Simulation summary

* Sc₂CS (P3m1): PET-OMat-S (machine-learned potential) elastic modulus C44 21.76 GPa, Poisson's ratio νH in the Hill approximation 0.365, vL (polycrystal) 6.344 km s⁻¹, polycrystalline transverse sound velocity 2.921 km s⁻¹, Debye characteristic temperature from elastic data 360.1 K
* hexagonal ZnSe, +0.75% isotropic strain within the (0001) plane: MS2 hole conductivity effective mass (directional harmonic mean) 0.294 m_e, strain energy per atom 0.892 meV/atom, mean in-plane stress (negative in compression) 0.969 GPa [expt.: unstrained ZnSe (zincblende, F-43m): hole mass = 0.6 m_e (300 K)]
* TlAgI₂ (P4/mmm): RPBE lowest optical phonon frequency at Γ (imaginary shown as negative) -53.86 cm⁻¹
* SrZnS₂ (R3̄m): MACE-MPA-0 (machine-learned potential) atomic volume 22 Å³/atom
* NaLiO (F4̄3m): SevenNet-0 (machine-learned potential) formation energy from the elements -1.4 eV per atom
* Pb₂SnHfO₆ (P4mm): GGA-PBEsol crystallographic density Dx 9.662 g/cm^3, mean nearest-neighbor separation 2.140 Å, unit-cell edge length a 5.776 Å, c 4.160 Å, minimum distance from Pb to any other atom 2.592 Å
* Si₂CGe (Pmn2₁), -0.75% isotropic strain within the (001) plane: GGA-PBE maximum distance from C to its first-shell neighbors 2.001 Å, strain perpendicular to the (001) plane 0.572 %
* NaLiNb₂O₆ (R3): r²SCAN calculated bandgap energy 3.6 eV
* In₂SeS (P3̄m1): DFT-LDA bulk modulus 32 GPa
* Li₅CoO₄ (Aea2): r²SCAN net magnetization 0.4 μB/atom
* SnBi2Te4, sheet: HSE03 conduction band minimum below the vacuum level 4.3 eV
* GeZrTi2O8 (Imm2): GGA-PBEsol hole conductivity effective mass (directional harmonic mean) 2.059 m_e
* Sc₂GeSnO₆ (R3): GGA-PBE hole conductivity effective mass (directional harmonic mean) 2.237 m_e
* In₅AlN₆ (P3m1): PBEsol+D3 atomic volume 15 Å³/atom
* ZrCo₃B₂ (P6/mmm): r²SCAN electronic density of states near the Fermi level (within about 0.2 eV) 0.472 states/eV per atom
* SrPbTi₂O₆ (I4mm), uniaxial strain ε = -1.5% along [001]: GGA-PBEsol unit-cell edge length a 5.522 Å, c 7.865 Å, crystallographic density Dx 6.737 g/cm^3, mean nearest-neighbor separation 2.043 Å, shortest Ti nearest-neighbour distance 1.835 Å, average lateral strain 0.336 %
* Li₈CrO₆ (R3̄): GGA-PBEsol atomic volume 8 Å³/atom
* HfZr₃N₄ (C2/m): GGA-PBEsol formation energy from the elements -1.9 eV per atom
* MgCl₂, atomically thin sheet: AM05 valence band maximum below the vacuum level 8.2 eV
* S (P3121): PBE+D3(BJ)+SOC atomic volume 23 Å³/atom [expt.: S (Fddd): volume = 25.76 Å³/atom (298 K, diffraction)]
* In₂GaAlO₆ (R3): r2SCAN+D4 electron band mass 0.26 m_e
* ScBN₂ (P4/mmm): GGA-PBEsol lowest optical phonon frequency at Γ (imaginary shown as negative) -742.0 cm⁻¹
* TiSn₂S₃Se₃, atomically thin sheet, uniaxial ε = +0.5% along the shortest lattice translation: SCAN (remark: doubtful) valence band maximum below the vacuum level 6.4 eV
* 2H-AlP: r²SCAN atomic volume 20 Å³/atom
* Pb₂SnTiO₆ (P4mm): GGA-PBEsol atomic volume 13 Å³/atom
* Ga2PAs (Pmn21), +2% biaxial strain in the (001) plane: PBEsol+D3 electron band mass 0.06 m_e
* ScTaO₄ (P4̄m2): GW (G0W0@LDA) calculated bandgap energy 4.1 eV
* GeSi2O6 (C2): rigid-ion Morse (force field) atomic volume 14 Å³/atom
* α-quartz SiO₂ (P3₁21): PET-OMat-S (machine-learned potential) atomic volume 13 Å³/atom [expt.: volume = 12.58 Å³/atom (diffraction)]
* ZrTa7Si8 (Pmmm): r²SCAN crystallographic density Dx 10.29 g/cm^3, mean nearest-neighbor separation 2.595 Å, unit-cell edge length a 3.568 Å, unit cell dimension b 7.539 Å, c 9.489 Å, average Ta-site bond length (12 nearest neighbors) 2.869 Å
* cristobalite-type BPO₄, +2.25% (001) biaxial strain, out-of-plane dimension fixed: r2SCAN+D3(BJ) strain energy per atom 2.187 meV/atom, mean in-plane stress (negative in compression) 2.560 GPa
* Ge2SbScSe5 (P3m1): PBE0 calculated bandgap energy 1.5 eV